DFT results

At the LDA level, RuTeF (P3m1) shows a density of states within about 0.2 eV of the Fermi level of 0.808 states/eV per atom, a mean Fermi velocity of 1.710 10⁵ m/s, a spin polarisation near the Fermi level of -79.77 % and a largest spin moment on one atom of 0.830 μB.

At the r²SCAN level, CaLaInSn (F-43m) (remark: without LO-TO splitting) shows a highest zone-center phonon of 156 cm⁻¹.

In the lab, Mg0.5Zn0.5O (alloy) shows a band gap of 4.5 eV (film). At the r2SCAN+rVV10 level, ordered Mg0.5Zn0.5O (Pmmn) shows a calculated band gap of 3.1 eV.

According to HSE06, MoIr2Cu (I4/mmm) has a formation energy of -0.2 eV per atom.

According to r2SCAN+SOC, Al5Ga (C2) has a volume of 23 Å³ per atom.

According to r²SCAN, Cu3TaS2Te2 (Cmm2) has a volume of 24 Å³ per atom.

At the revTPSS level, Nb3C2P (P6_3/mmc) shows a density of states within about 0.4 eV of the Fermi level of 0.444 states/eV per atom.

According to HSE06, CoCu5 (Cmmm) (fixed PdCu5 cell) has a density of states within about 0.2 eV of the Fermi level of 0.258 states/eV per atom, a spin polarisation near the Fermi level of -7.26 % and a largest spin moment on one atom of 2.016 μB.

According to HISS, CdBi3N (Pm-3m) has a density of states within about 0.2 eV of the Fermi level of 0.535 states/eV per atom.

At the PBEsol+U level, Mg2Cd2ZnTe5 (R3m) shows a hole mass (harmonic mean over directions) of 0.242 m_e.

According to PET-OMat-S (machine-learned potential), InGa3P2Sb2 (P3m1) ((0001) in-plane biaxial strain of +3%) has a volume of 28 Å³ per atom.

According to r²SCAN, A15 Ti3Pd has a volume of 16 Å³ per atom.

At the PET-OMat-S (machine-learned potential) level, WPtGe (P4/nmm) (remark: without LO-TO splitting) shows a highest zone-center phonon of 191 cm⁻¹.

According to PET-OMat-S+D3(BJ) (machine-learned potential), LiTlC (F-43m) has a formation energy of 0.7 eV per atom.

At the PET-MAD-S 1.6 (machine-learned potential) level, LiCuP2 (C2/m) shows a lowest optical phonon at the zone centre (negative if imaginary) of 102.1 cm⁻¹.

According to LDA, ordered Hg0.75Zn0.25Se (R3m) (remark: doubtful: it includes the strain energy of another functional's geometry) has a formation energy of -0.3 eV per atom.

According to rev-vdW-DF2, CuNb2Sb3 (P-4m2) (+0.75% uniaxial strain along [001]) has a volume of 20 Å³ per atom.

According to r²SCAN, TaRu2In (Fm-3m) has a lowest optical phonon at the zone centre (negative if imaginary) of 142.9 cm⁻¹.

Measurements on unstrained NbS (P63/mmc) find a volume of 15.42 Å³/atom (diffraction). At the PBEsol level, NiAs-type NbS (under uniaxial strain of -2% in the [1-100] direction) shows a volume of 15 Å³ per atom.

According to rVV10, CsTaOBrCl3 (P1) has a formation energy of -2.0 eV per atom.

According to PET-OMat-S (machine-learned potential), CaCoMnGe2 (I-4m2) has a lowest optical phonon at the zone centre (negative if imaginary) of 107.5 cm⁻¹.

According to optB88-vdW, Sc2AsPO6 (R3m) has a formation energy of -2.7 eV per atom.

At the PET-MAD-S 1.6 (machine-learned potential) level, In2AlGaTe4 (I-42m) shows a formation energy of -0.4 eV per atom.

According to PBEsol, Mg6Bi2N (Fm-3m) has a lowest optical phonon at the zone centre (negative if imaginary) of 69.71 cm⁻¹.